Computed values

crystal  space group  case  functional  remark  net magnetic moment μ [μB/atom]  lab value
barium copper nickel oxide Ba2CuNiO4  C2/m, monoclinic  -3% (001) biaxial strain, out-of-plane dimension fixed  TASK  -  0.12  -
PtNi3 intermetallic  R-3m, rhombohedral  -  r²SCAN  -  0.65  Ni0.75Pt0.25 (alloy): saturation moment per atom = 0.44 μB
FePt2Hg intermetallic  P4/mmm, tetragonal  -  r²SCAN  -  0.99  -
RuCoAl intermetallic  Cmcm, orthorhombic  (001) in-plane biaxial strain of +1.6%  HSE12  -  0.96  -
CoNi2In3 intermetallic  P4/mmm, tetragonal  -  LDA  -  0.08  -
corundum-type V2O3  R-3c  +1.6% uniaxial strain along [0001]  r²SCAN+rVV10  -  0.80  -
Sc2Mn3Ir intermetallic  R-3m, rhombohedral  -  WC  doubtful  0.12  -
SnVS2Se2  P-3m1, trigonal  -  optB86b-vdW+SOC  -  0.17  -
EuZn3In intermetallic  I4mm, tetragonal  -  WC  -  1.39  -
InNiF6  R-3  +3% uniaxial strain along [0001]  r²SCAN+rVV10  -  0.38  -
BaFeO3  Pm-3m  -1.5% biaxial strain in the (001) plane  HSE  -  0.80  unstrained BaFeO3 (cubic perovskite, Pm-3m): saturation moment per atom = 0.7 μB (powder, in a saturating field, magnetisation)
FePtNi2 intermetallic  P4/mmm, tetragonal  -  SCAN  -  1.33  -